Pb3S2F2 (I2_13); r2SCAN meta-GGA; magnetic moment per atom 0.00 Bohr magnetons per atom
WPtAg (P2/m); r2SCAN meta-GGA; magnetic moment per atom 0.00 Bohr magnetons per atom
ternary skutterudite Rh2Ge3Se3; r2SCAN+rVV10; magnetic moment per atom 0.00 Bohr magnetons per atom
Ca2BiScO6 (P2_1/c); r2SCAN meta-GGA; magnetic moment per atom 0.00 Bohr magnetons per atom
MgFeSi2N4 (Pc); r2SCAN meta-GGA; magnetic moment per atom 0.00 Bohr magnetons per atom
ordered In0.5Ga0.5N (Pna2_1); HSE06 hybrid DFT; magnetic moment per atom 0.00 Bohr magnetons per atom
beta-tetraphosphorus trisulfide diiodide; r2SCAN+rVV10; magnetic moment per atom 0.00 Bohr magnetons per atom
Sc5O7 (C2/m); r2SCAN+rVV10; magnetic moment per atom 0.00 Bohr magnetons per atom
MgV2O6 (magnesium metavanadate) (Pbca); r2SCAN+U; magnetic moment per atom 0.00 Bohr magnetons per atom
Ca10Bi4O3 (I4/mmm); r2SCAN+rVV10; magnetic moment per atom 0.00 Bohr magnetons per atom
Mo (molybdenum); r2SCAN meta-GGA; magnetic moment per atom 0.00 Bohr magnetons per atom
KHf2TiN4 (R3m); r2SCAN meta-GGA; magnetic moment per atom 0.00 Bohr magnetons per atom
K4O(SO4) (P2_1/m); r2SCAN+rVV10; magnetic moment per atom 0.00 Bohr magnetons per atom
MgCoFeO4 (Imma); r2SCAN meta-GGA; magnetic moment per atom 0.00 Bohr magnetons per atom
VO(AsO4) (Pnma); r2SCAN+rVV10; magnetic moment per atom 0.00 Bohr magnetons per atom
RbAgIn2O4 (P-3m1); r2SCAN meta-GGA; magnetic moment per atom 0.00 Bohr magnetons per atom
AuHf2Ti9O24 (P2); HSE06 hybrid DFT; magnetic moment per atom 0.00 Bohr magnetons per atom
HgPd2Te6 (R-3); r2SCAN+rVV10; magnetic moment per atom 0.00 Bohr magnetons per atom
FePd (iron palladium) (P4/mmm); r2SCAN meta-GGA; magnetic moment per atom 1.59 Bohr magnetons per atom; vs expt.: FePd (alloy, Fm-3m): saturation moment per atom 1.685 μB (magnetic induction)
GaTaF6 (P1); r2SCAN meta-GGA; magnetic moment per atom 0.00 Bohr magnetons per atom
BaSr2In4Se5 (P-3m1); r2SCAN+rVV10; magnetic moment per atom 0.00 Bohr magnetons per atom
Rb6PbBr8 (R-3); r2SCAN+rVV10; magnetic moment per atom 0.00 Bohr magnetons per atom
HfRuTe (F-43m); r2SCAN meta-GGA; magnetic moment per atom 0.00 Bohr magnetons per atom
CaCu3V4O12 (Im-3); r2SCAN meta-GGA; magnetic moment per atom 0.05 Bohr magnetons per atom